[r2SCAN+rVV10] MoWTa (100) [I4mm], film 6.4 angstroms in thickness: work function = 4.39 eV
[DFT (r2SCAN)] Ti3CN2 [I4/mmm], neutral missing nitrogen atom (V_N), 30 atoms per supercell: mean outward shift of the defect site's first shell of neighbours = 0.094 Å, largest shift of a host atom = 0.109 Å
[HSEsol] CuY2NaS4 [Cmcm]: computed widest gap near the Fermi level = 1.784 eV, computed gap between filled and empty levels = 1.784 eV
[r2SCAN+rVV10] MnNiF4 [Cmmm], neutral Mn-on-Ni antisite, 24-atom cell, from the pure elements (remark: doubtful: it includes the strain energy of another functional's geometry): defect formation energy = -1.89 eV
[DFT-PBE] AgCoV (100) [Imm2], film 4.4 angstroms in thickness (remark: doubtful): work function = 4.06 eV
[PBE+D3(BJ)] ZrTiSe4 [P2/m]: volume = 22.4 Å³ per atom [expt.: volume 23.13 Å³/atom (diffraction)]
[DFT-PBEsol] ZrNbCN [R3m], (11-20) surface, 8.0 Å film: surface energy = 3.06 J/m²
[DFT-PBE] tetragonal TiH2 (remark: doubtful): mean Fermi velocity = 2.430 10⁵ m/s
[PET-OMAD-S (machine-learned potential)] Pd5Ti3 [P4/mmm], gold replacing palladium (Au_Pd) (next to 5 Pd and 5 Ti), 1 of 20 replaced: substitution energy = 0.07 eV
[DFT-PBE] ordered Ge0.375Si0.625 [Pm]: shear modulus (Hill average) = 57.81 GPa, Young's modulus (Hill average) = 139.1 GPa
[PBE+D3(BJ)] WSSe [P-3m1], phosphorus replacing selenium (P_Se), 12.5% P doping: lattice constant a = 3.219 Å, lattice constant c = 12.26 Å, mean distance from the doped site to its 3 nearest neighbours = 2.430 Å, change in volume per atom = -1.337 %
[DFT (r2SCAN)] WTi (001) [P21/m], film 10.3 angstroms in thickness: work function = 3.44 eV
[DFT (r2SCAN)] Al3BN4 [P-43m]: energy of formation = -1.31 eV per atom
[rigid-ion Morse (force field)] Al6CaSr3O13 [R3m]: bulk modulus = 79 GPa
[DFT (r2SCAN)] Al6MoTi [C2/m]: lattice constant a = 9.233 Å, lattice constant b = 3.776 Å, lattice constant c = 7.623 Å
[DFT-PBEsol] NbW2CrP2 [P4mm], (110) surface, 9.0 Å film (remark: doubtful): density of states within about 0.2 eV of the Fermi level = 0.664 states/eV per atom
[DFT (r2SCAN)] Al6TaTi [P4/mmm], tin replacing aluminum (Sn_Al) (next to 8 Al, 2 Ta and 2 Ti), 1 of 24 replaced: substitution energy = 0.82 eV
[DFT-PBE] NbTiO4 [Cmmm]: net moment = 0.07 μB per atom
[DFT-PBEsol] Ag3Ca3PAs2 [P3], neutral missing arsenic atom (V_As) (next to 3 Ag and 6 Ca), supercell size: 27 atoms, reference: pure elements: defect formation energy = 3.38 eV
[PET-OMat-S (machine-learned potential)] ordered In0.5Ga1.5O3 [R3], silicon replacing gallium (Si_Ga) (site 2 of 3), 1 of 12 replaced: substitution energy = -0.91 eV
[DFT (r2SCAN)] NaAgO [F-43m], (110) surface, 8.1 Å film (remark: doubtful: it includes the strain energy of another functional's geometry): surface energy = 0.36 J/m²
[HSE06@PBE] ordered AlP0.5As0.5 (11-20) [R3m], film 17.8 angstroms in thickness: ionization potential = 5.88 eV
[DFT-PBE] TaSiC2 [P63mc], vanadium replacing tantalum, 1 of 8 replaced: density of states within about 0.4 eV of the Fermi level = 0.364 states/eV per atom
[PW91] Cr5Te8 [P-3m1], vanadium replacing chromium (site 2 of 3), 20% V doping: density of states within about 0.4 eV of the Fermi level = 0.419 states/eV per atom, spin polarisation near the Fermi level = 58.21 %, net spin moment of the cell = 12.86 μB, largest spin moment on one atom = 2.792 μB